First-principles data

Formula  Space group  Case  Theory  Remark  Highest phonon wavenumber at q = 0 (without LO–TO splitting) [1/cm]  measured
Sr$_2$MoWO$_6$  P$\bar{1}$  -  MACE-MPA-0 (machine-learned potential)  without LO-TO splitting  711  -
GaAlSSe$_2$  Cc  ε$_{biax}$ = -3% in the (001) plane  DFT (PBEsol)  without LO-TO splitting  480  -
NbBSe  R$\bar{3}$m  +0.75% [1$\bar{1}$00] uniaxial strain  r2SCAN+D3(BJ)  without LO-TO splitting  670  -
CsRbNa$_2$Se$_2$  P4mm  -  DFT (r2SCAN)  without LO-TO splitting  195  -
RbP3  I4/mcm  -  DFT (r2SCAN)  without LO-TO splitting  822  -
zinc silicon arsenide  R3m  -  PET-MAD-S 1.6 (machine-learned potential)  without LO-TO splitting  451  -
Nb3Co  Fm-3m  -  DFT (r2SCAN)  without LO-TO splitting  239  -
CrB-type scandium monosilicide  -  -  DFT (r2SCAN)  without LO-TO splitting  393  -
AcAgOSe  P4/nmm  -  MACE-MPA-0+D3(BJ) (machine-learned potential)  without LO-TO splitting  450  -
H$_2$P$_2$ZrO$_6$  P$\bar{3}$m1  -  rVV10  without LO-TO splitting  2457  -
ordered AgBr$_{0.5}$I$_{0.5}$  P4$_2$cm  -  rVV10  without LO-TO splitting  231  -
CdGa2Te4  R-3m  -  DFT (LDA)  without LO-TO splitting  240  CdGa2Te4 (I-4): highest zone-centre phonon 234 cm⁻¹ (Raman scattering)
infinite-layer SrCuO$_2$  P4/mmm  ε$_{biax}$ = +1.6% in the (001) plane  DFT (LDA)  without LO-TO splitting  485  unstrained SrCuO2 (Cmcm): highest zone-centre phonon 580 cm⁻¹ (single crystal, polarized far-infrared reflectivity fit)
K$_4$Cu$_4$SeS$_3$  Imm2  -  DFT (PBEsol)  without LO-TO splitting  325  -
Sr$_2$Li$_2$CoO$_2$S$_2$  I4/mmm  +1.5% [001] uniaxial strain  MACE-MPA-0 (machine-learned potential)  doubtful: it relaxed to a cell whose proportions differ from the given one's by over 8%; without LO-TO splitting  484  -
Ca$_2$RuIrGaSi  Pmm2  -  hybrid DFT (HSE06)  without LO-TO splitting  369  -
ZrWSe$_4$  P2/m  -  r2SCAN+rVV10  without LO-TO splitting  277  -
AgZn$_2$InO$_4$  I$\bar{4}$2m  -3% [110] uniaxial strain  PET-MAD-S 1.6 (machine-learned potential)  without LO-TO splitting  584  -
Ti$_3$Zn  Pm$\bar{3}$n  -  HISS  without LO-TO splitting  368  -
Cu$_3$AsSe$_4$  P$\bar{4}$3m  under 0.5 GPa  PET-OMat-S (machine-learned potential)  without LO-TO splitting  204  -
BaBi$_2$ZrO$_6$  R$\bar{3}$  -  DFT (LDA)  without LO-TO splitting  649  -
SrAl$_2$P$_2$  R$\bar{3}$m  -  PET-OMat-S (machine-learned potential)  without LO-TO splitting  429  -
MgTaIr2  P4/mmm  -  SevenNet-l3i5 (machine-learned potential)  without LO-TO splitting  252  -
GaBiO$_4$  Cmmm  +2.25% shear deformation between [100] and [001]  DFT (LDA)  without LO-TO splitting  683  -